Calculated properties

formula  space group  system  experimental value  functional  remark  result
orthorhombic Te₂Ta₂S₉  Fdd2  -  -  PBEsol  -  formation energy -0.37 eV per atom
tetragonal InAl₂As₃  I4̄m2  -  -  GW (G₀W₀@PBEsol)  -  calculated band gap 1.81 eV
SnZnS2  P-6m2  -  -  rVV10  -  hole mass (harmonic mean over directions) 1.315 m_e
monoclinic ordered Al₀.₂₅In₀.₂₅Ga₀.₅Sb  Pm  -0.8% isotropic strain within the (001) plane  -  PBE  doubtful: the k-mesh, or the interpolation on it, may be too coarse  volume 31.3 Å³ per atom
SmO  F-43m  at 12 GPa  SmO (Fm-3m) at ambient pressure: volume = 15.52 Å³/atom (diffraction)  PET-OMat-S (machine-learned potential)  -  volume 18.4 Å³ per atom
monoclinic HfWO₅  Pm  +4.5% biaxial (100) strain at constant perpendicular cell length  -  PBEsol  doubtful: the gap is so narrow that the bands may be crossed or inverted  calculated band gap 0.12 eV
tetragonal Ta₃Mo₃N₄  P4mm  -  -  PBE  -  volume 11.7 Å³ per atom
monoclinic antimony(III) bromide  C2/m  -0.8% strain applied along the [100] axis  unstrained SbBr3 (P212121): volume = 34.39 Å³/atom (diffraction)  PBE+D3(BJ)  -  volume 33.7 Å³ per atom
hexagonal AlBN₂  P6̄m2  -  -  MS2  -  mean electron effective mass 0.80 electron masses
monoclinic InGa₃Al₂N₆  Cm  +1.5% isotropic strain within the (001) plane  -  SevenNet-0 (machine-learned potential)  -  volume 12.3 Å³ per atom
Sn₂PtS₄Se₂  -  nanosheet, ε_biax = -0.8% in plane  -  PBE  -  energy relative to the unstrained cell 1.407 meV/atom; mean in-plane stress, positive in tension -0.720 N/m
WTeS  -  nanosheet  -  HSE06  -  electron affinity 3.25 eV
RbAu5  P6/mmm  on the lattice of KAu5  -  PBEsol  -  mean distance to the nearest neighbour 2.855 Å; mean distance from the Rb site to its 18 nearest neighbours 3.500 Å
orthorhombic W₂Re  Fmmm  -1% isotropic strain within the (001) plane  -  SevenNet-l3i5 (machine-learned potential)  -  energy relative to the unstrained cell 5.474 meV/atom; mean in-plane stress, positive in tension -5.680 GPa
hexagonal MoVS₄  P6̄m2  +2% strain applied along the [11̄00] axis  -  rev-vdW-DF2  -  density of states within about 0.2 eV of the Fermi level 0.333 states/eV per atom; spin polarisation near the Fermi level -37.71 %; largest spin moment on one atom 0.679 μB; energy relative to the unstrained cell 3.723 meV/atom; uniaxial stress, positive in tension 3.550 GPa
InB3Sb4  Pmm2  -  -  PET-OMAD-S (machine-learned potential)  -  bulk modulus 80 GPa
trigonal TaNbVN₃  P3m1  +3% strain applied along the [0001] axis  -  LDA  -  lattice constant a 2.836 Å; lattice constant c 8.529 Å; density 10.26 g/cm³; mean distance to the nearest neighbour 2.151 Å; shortest distance from V to its first shell of neighbours 2.098 Å; longest distance from V to its first shell of neighbours 2.105 Å
monoclinic K₃Mn₂O₂F₇  C2/c  -  -  PBE+U  -  net magnetic moment 0.43 μB per atom
LaNiBN  P4/nmm  -  -  PBEsol  -  density of states within about 0.2 eV of the Fermi level 0.427 states/eV per atom
tetragonal Ta₃W₂Ru₅  P4/mmm  -  -  revTPSS  -  density of states within about 0.2 eV of the Fermi level 1.016 states/eV per atom
orthorhombic Cs₂PbSe₃  Cmcm  -  -  PBEsol  -  volume 38.5 Å³ per atom
trigonal ordered In₀.₅Ga₀.₂₅Al₀.₂₅N  P3m1  P3m1 chemical order, 30% hetero-pairs  -  PBEsol  -  energy relative to the P3m1 order with 20% unlike pairs 2.740 meV/atom
Hf2Zr2WC5  R-3m  -0.5% biaxial strain in the (0001) plane  -  PBEsol  -  strain normal to the (0001) plane 0.332 %
monoclinic Tl₂Y₂S₃O  Pm  in the K₂Y₂S₃O lattice  -  PBEsol  -  hole mass (harmonic mean over directions) 0.420 m_e